## ordered Mg₀.₅Zn₀.₅CaO₂ [Pmm2]
r2SCAN+D3(BJ) results
calculated direct band gap: 2.311 eV

## C₆H₁₆Al₂Cl₄N₂ [P1̄], +1% uniaxial strain along [010], other dimensions held
rVV10 results
calculated direct band gap: 5.479 eV

## Pb₅SnSe₆ [P3̄m1]
HSE results
calculated direct band gap: 0.559 eV

## Zr₂TiS₃Se₃ [R3]
DFT-LDA results
remark: doubtful: the gap is so narrow that the bands may be crossed or inverted
calculated direct band gap: 0.606 eV

## Ca₂BiNbO₆ [C2/m], -1% uniaxial strain along [010]
GGA-PBEsol results
calculated direct band gap: 2.063 eV

## ordered WS₁.₅Se₀.₅ [R3m]
HSE06+D3(BJ) results
calculated direct band gap: 2.148 eV

## Ag₂ZnSiSSe₃ [Cm]
GW (G0W0@r2SCAN) results
calculated direct band gap: 1.920 eV

## Rb2SnCl4I2 [I4/mmm]
GW (G0W0@r2SCAN) results
calculated direct band gap: 3.656 eV
median optical excitation energy: 10.46 eV

## Ti₃PtS₈ [R3̄m]
HSE06+D3(BJ) results
calculated direct band gap: 0.779 eV

## α-PbO2-type SnO₂, -1.2% uniaxial strain along [001]
vdW-DF-C09 results
calculated direct band gap: 1.215 eV
observed: SnO2 (Pbcn): band gap 3.74 eV (film, optical transmission)

## Na₂GaBO₄ [I4̄]
HSE results
calculated direct band gap: 5.894 eV
direction-averaged hole mass mh (harmonic mean): 2.472 m0

## Sr₃PbSn₂O₉ [P3̄m1], on the lattice of Ba3PbSn2O9
M06-SX results
calculated direct band gap: 2.287 eV

## FrKNaSb [P3̄m1], on the lattice of FrRbNaSb
B1WC results
calculated direct band gap: 0.919 eV

## Ca₄Bi₂O [I4/mmm], +1% uniaxial strain along [100]
HSE results
calculated direct band gap: 1.770 eV
direction-averaged hole mass mh (harmonic mean): 0.224 m0
ΔE vs. the undeformed cell: 0.632 meV per atom
axial stress under uniaxial loading (tensile positive): 0.841 GPa

## Sn₃S₅Se [P3m1]
HSE06+D3(BJ) results
calculated direct band gap: 0.739 eV

## Rb₃TaSeTe₃ [R3m], on the lattice of K3TaSeTe3
revM11 results
calculated direct band gap: 6.336 eV